wurtzite cadmium sulfide (P63mc, #186) by PET-OMAD-S (machine-learned potential) => Voigt–Reuss–Hill shear modulus 16.60 GPa, VRH-averaged elastic modulus E 45.60 GPa, stiffness matrix element C11 83.29 GPa, stiffness matrix element C12 52.24 GPa, stiffness matrix element C13 44.05 GPa, stiffness matrix element C33 94.23 GPa [experiment: shear modulus = 15 GPa, Young's modulus = 42 GPa (hexagonal, polycrystal, 293 K), C11 = 86.5 GPa, C12 = 52.1 GPa (hexagonal (6mm), single crystal), C13 = 51 GPa, C33 = 93.61 GPa (hexagonal, single crystal, 298 K)]
B3N2P (Imm2, #44) by PBEsol => aggregate shear-wave velocity VS 8.720 km/s, Debye temperature from elastic wave velocities 1447 K
orthorhombic silicon disulfide (Ibam, #72), +2.4% uniaxial deformation along [100] by HSEsol => calculated band gap Eg 3.72 eV
LiGa2Sn (Fm-3m, #225) by rev-vdW-DF2 (remark: without LO-TO splitting) => highest phonon wavenumber at q = 0 (without LO–TO splitting) 208 1/cm
NaCl-type scandium arsenide, biaxial ε∥ = -1%, (001) plane by PBE => DOS within ~0.2 eV of EF 0.135 states/eV per atom, E_strained − E_unstrained 2.946 meV atom⁻¹, mean in-plane stress σ∥ (positive = tensile) -2.281 GPa
rutile iridium oxide by PBEsol => volume 10.5 Å³/atom [experiment: volume = 10.68 Å³/atom (diffraction)]
TaC2 (P6/mmm), on the lattice of TaB2 by PBEsol => DOS within ~0.2 eV of EF 0.479 states/eV per atom, Fermi velocity averaged over the Fermi surface 7.956 10⁵ m/s, intraband plasma frequency ωp (isotropic average) 10.10 eV, in-plane Drude plasma frequency 10.30 eV, ωp ∥ c 9.695 eV, direction-averaged ρλ 4.342 10⁻¹⁶ Ω m²
ordered In0.5Al0.5As0.5P1.5 (P3m1, #156) by PET-OMat-S (machine-learned potential) => volume 23.3 Å³/atom